DFT results

Experiment gives VO2 (P21/c) a volume of 9.84 Å³/atom (diffraction). At the PET-OMat-S (machine-learned potential) level, VO2 in I4/m (remark: doubtful: it relaxed to a cell whose proportions differ from the given one's by over 8%) shows a volume of 13 Å³ per atom. According to SevenNet-0 (machine-learned potential), InGa3As4 in Amm2 (+3% biaxial strain in the (001) plane) has an energy relative to the unstrained cell of 9.682 meV/atom and a mean in-plane stress, positive in tension of 2.021 GPa. At the DFT-r2SCAN level, AlCoRuTa in P4mm, #99 (+1.5% (001) biaxial strain) shows a density of states within about 0.2 eV of the Fermi level of 0.456 states/eV per atom, a mean Fermi velocity of 3.443 10⁵ m/s, an energy relative to the unstrained cell of 8.414 meV/atom and a mean in-plane stress, positive in tension of 6.590 GPa. At the optB86b-vdW level, Pd<sub>4</sub>SiGe in P-6m2, #187 shows a density of states within about 0.2 eV of the Fermi level of 0.481 states/eV per atom. At the PET-OMat-S (machine-learned potential) level, CrMoAs<sub>4</sub> in P2, #3 shows an elastic Debye temperature of 375.8 K. At the DFT-r2SCAN level, ScCu2InO4 in P-3m1 shows an elastic constant C33 of 373.8 GPa, an elastic constant C44 of 19.83 GPa, a Poisson's ratio (Hill average) of 0.362, a longitudinal speed of sound in a polycrystal of 6.082 km/s, a transverse speed of sound in a polycrystal of 2.832 km/s and an elastic Debye temperature of 401.9 K. At the vdW-DF-cx level, β-Nb2N in P-31m shows a density of states within about 0.2 eV of the Fermi level of 0.385 states/eV per atom. At the DFT-r2SCAN level, ZnCdSe<sub>2</sub> in P-4m2, #115 (+3% (001) biaxial strain) shows a mean electron mass of 0.11 electron masses. According to DFT (LDA), ZrSnSSe<sub>3</sub> in P3m1, #156 (remark: doubtful: it includes the strain energy of another functional's geometry) has an energy of formation of -1.0 eV per atom. As measured, CoLaO3 (phase not stated) has a saturation moment per atom of 0.14 μB (film, 10 K, epitaxially strained on LSAT(111)). At the r2SCAN+rVV10 level, cubic CoLaO<sub>3</sub> in Pm-3m, #221 (external pressure of 2.5 GPa) (remark: doubtful) shows a net moment of 0.3 μB per atom. At the DFT (LDA) level, Pt<sub>4</sub>S<sub>3</sub>Se<sub>5</sub> in P3m1, #156 shows a computed band gap of 0.0 eV. At the rev-vdW-DF2 level, PbGaTe in R-3m, #166 shows a lattice constant a of 3.961 Å, a lattice constant c of 42.66 Å, a density of 6.955 g/cm³ and a mean distance to the nearest neighbour of 2.739 Å. According to PET-OMat-S+D3(BJ) (machine-learned potential), BiAsSeTe<sub>2</sub> in R3m, #160 has a lowest optical phonon at the zone centre (negative if imaginary) of 44.24 cm⁻¹. According to MACE-MPA-0 (machine-learned potential), VCoAs<sub>2</sub> in Pmn2<sub>1</sub>, #31 (remark: without LO-TO splitting) has a top optical phonon of 281 cm⁻¹. According to PET-OMAD-S (machine-learned potential), VTi<sub>3</sub>Si<sub>2</sub>Ge<sub>2</sub> in Pmmm, #47 has an energy of formation of -0.5 eV per atom. At the PET-OMat-S (machine-learned potential) level, CuLi<sub>2</sub>CsS<sub>2</sub> in P-6m2, #187 shows a volume of 23 Å³ per atom. At the PBE+D3(BJ) level, WNbS<sub>4</sub> in P-6m2, #187 shows a lattice constant a of 3.226 Å, a lattice constant c of 12.01 Å, a density of 6.213 g/cm³, a mean distance to the nearest neighbour of 2.436 Å, a shortest distance from W to its first shell of neighbours of 2.421 Å and a longest distance from W to its first shell of neighbours of 2.421 Å. At the DFT-PBEsol level, Mo<sub>6</sub>WC<sub>7</sub> in P-6m2, #187 (external pressure of 4 GPa) shows a density of states within about 0.4 eV of the Fermi level of 0.213 states/eV per atom. At the DFT-PBE level, PbEuTe<sub>2</sub> in R-3m, #166 (uniaxial strain ∥ [0001]: +1.6%) shows a volume of 36 Å³ per atom. According to DFT (LDA), Sn3SeO6 in P-1 (+1.6% biaxial strain in the (001) plane, other dimensions held) has a computed band gap of 1.6 eV. According to DFT-HSE06, VNbO<sub>4</sub> in Cmmm, #65 (+2.25% strain along [001], no Poisson relaxation) has a net moment of 0.3 μB per atom. At the rev-vdW-DF2 level, Au<sub>4</sub>N<sub>3</sub>Br<sub>2</sub>Cl in C2, #5 (uniaxial strain ∥ [100]: -1.5%) shows a density of states within about 0.2 eV of the Fermi level of 0.206 states/eV per atom. At the DFT-r2SCAN level, SnNbSr<sub>2</sub>O<sub>6</sub> in I4/m, #87 (remark: doubtful: it includes the strain energy of another functional's geometry) shows an energy of formation of -2.8 eV per atom. At the PET-MAD-S 1.6 (machine-learned potential) level, AlSnCu in Fmmm, #69 shows a bulk modulus of 87 GPa. At the r2SCAN+rVV10 level, ScAlBN3 in Cmcm (on the lattice of GaAlBN3) (remark: doubtful) shows a hole mass (harmonic mean over directions) of 0.946 m_e. At the DFT (LDA) level, BaCaO₆Ru₂ in Imm2 shows a net moment of 0.3 μB per atom. As measured, Ge (Fd-3m) has a volume of 22.64 Å³/atom (298 K, diffraction). At the GFN1-xTB (tight binding) level, alpha-Ge shows a volume of 24 Å³ per atom. Measurements on NiPS3 (C2/m) find an ordered moment of 1.05 μB (monoclinic layered honeycomb, for Ni, quoted from earlier experiment). At the DFT (LDA) level, NiPS<sub>3</sub> in C2/m, #12 shows a largest spin moment on one atom of 0.906 μB. At the TPSS level, Cd₃SSeTe in Imm2 shows a computed smallest direct gap of 0.696 eV. According to PBE+U, V<sub>2</sub>TbCs<sub>3</sub>O<sub>8</sub> in P2<sub>1</sub>/m, #11 has a lattice constant a of 8.498 Å, a lattice constant b of 6.186 Å, a lattice constant c of 10.69 Å and a β of the conventional cell of 90.10 °. Experiment gives KCl (Fm-3m) a bulk modulus of 18.2 GPa (298 K, adiabatic). At the DFT-PBE level, sylvite (KCl) shows a bulk modulus of 16 GPa. According to DFT-PBE, NiPtRu<sub>2</sub> in P4mm, #99 (+2.4% (001) biaxial strain) has a volume of 14 Å³ per atom.